Calculated properties

LaYO3 [P3m1], +2.4% biaxial strain in the (0001) plane / DFT-PBE / electron effective mass 1.02 m0
In4PAsSb2 [I-4], ε_biax = +0.75% in the (001) plane / DFT (LDA) / mean atomic volume 30 A^3/atom
BiSbSe3 [Cm] / PBE+D3(BJ) / mean atomic volume 27 A^3/atom
cubic SrHfO3 [Pm-3m] / DFT-PBE (remark: doubtful: it includes the strain energy of another functional's geometry) / energy relative to the P4/mbm phase 18.43 meV/atom
PbSrSn2O6 [P4/mmm] / PBE0@PBE / calculated minimum vertical band gap 4.840 eV
Na6CoSi2O8 [P-1] / PBE+U / formation energy -2.3 eV/atom
Fe2Ni2O [Cmmm], uniaxial [001] strain of +0.75% / DFT-PBEsol / length of lattice vector a 6.172 angstrom / lattice constant b 6.567 angstrom / lattice parameter c 2.615 angstrom / calculated density 7.680 g/cm³ / mean nearest-neighbour distance 1.967 angstrom / minimum first-shell distance around Ni 1.913 angstrom
Ba2BiSbS6 [C2/m], uniaxial [100] strain of +3% / DFT-PBE / length of lattice vector a 12.87 angstrom / lattice constant b 7.200 angstrom / lattice parameter c 7.471 angstrom / calculated density 4.746 g/cm³ / mean nearest-neighbour distance 2.692 angstrom / minimum first-shell distance around Bi 2.760 angstrom
WSnS4, two-dimensional (2D) nanosheet / BLYP / work function 5.4 eV
Ba2TiFeO6 [P4/mmm] / PET-OMat-S (machine-learned potential) (remark: without LO-TO splitting) / ω_max(Γ) 481 cm^-1
SnSi4C5 [P3m1], uniaxial [1-100] strain of -1% / DFT-HSE06 / calculated E_gap 1.4 eV
8H-SiC, ε_biax = +2% in the (0001) plane / Tersoff (force field) / mean atomic volume 11 A^3/atom; vs lab value: unstrained SiC (8-layer polytype, P63mc): volume = 10.34 Å³/atom (diffraction)
Li3OCl [Pm-3m], ε_biax = +0.75% in the (111) plane / GW (G₀W₀@PBE) / calculated minimum vertical band gap 7.155 eV
BaSrRu2O6 [P4/mmm] / DFT-PBE / N(E) within ~0.2 eV of EF 0.473 states/eV per atom / degree of spin polarisation around EF -2.16 % / maximum local spin moment 1.280 μ_B
Pt3TeSe5 [P3m1], ε_biax = +1.6% in the (0001) plane / DFT (LDA) (remark: doubtful) / N(E) within ~0.2 eV of EF 0.364 states/eV per atom
MgZnO2 [P3m1], -0.8% uniaxial strain along [0001] / DFT-PBE / ε(0) 8
Ga5AlN6 [R3], ε_biax = -2.4% in the (0001) plane / GFN1-xTB (tight binding) / strain energy per atom 10.35 meV/atom / mean in-plane stress σ∥ (positive = tensile) -5.574 GPa
ZrWSi4 [F222] / DFT-PBE (remark: doubtful: it includes the strain energy of another functional's geometry) / formation energy -0.4 eV/atom
Fe2SeTe [Pmmn], -1.6% uniaxial strain along [001] / DFT-PBEsol / N(E) within ~0.2 eV of EF 0.986 states/eV per atom / degree of spin polarisation around EF -19.25 % / maximum local spin moment 1.548 μ_B / strain energy per atom 1.645 meV/atom / σ (uniaxial, tension positive) -2.048 GPa
HfNbP2 [P-6m2], -0.75% uniaxial strain along [1-100] / DFT-PBE / N(E) within ~0.2 eV of EF 0.427 states/eV per atom
Al4PSb3 [Pmm2], +2% biaxial strain in the (001) plane, other dimensions held / DFT-PBEsol / electron effective mass 0.16 m0
HfZr3O8 [P2] / DFT-PBEsol / average distance from the Zr site to its 6 nearest neighbors 2.106 angstrom
Sr2HfRuO6 [P4/mbm], ε_biax = +2% in the (001) plane / DFT-r2SCAN / length of lattice vector a 5.705 angstrom / lattice parameter c 8.063 angstrom / calculated density 6.971 g/cm³ / mean nearest-neighbour distance 2.142 angstrom / minimum first-shell distance around Ru 1.989 angstrom / maximum distance from Ru to its first-shell neighbors 2.019 angstrom
WP2 [C2/m], uniaxial [010] strain of -1.6% / DFT-PBEsol / mean atomic volume 14 A^3/atom; vs lab value: unstrained WP2 (C2/m): volume = 14.60 Å³/atom (diffraction)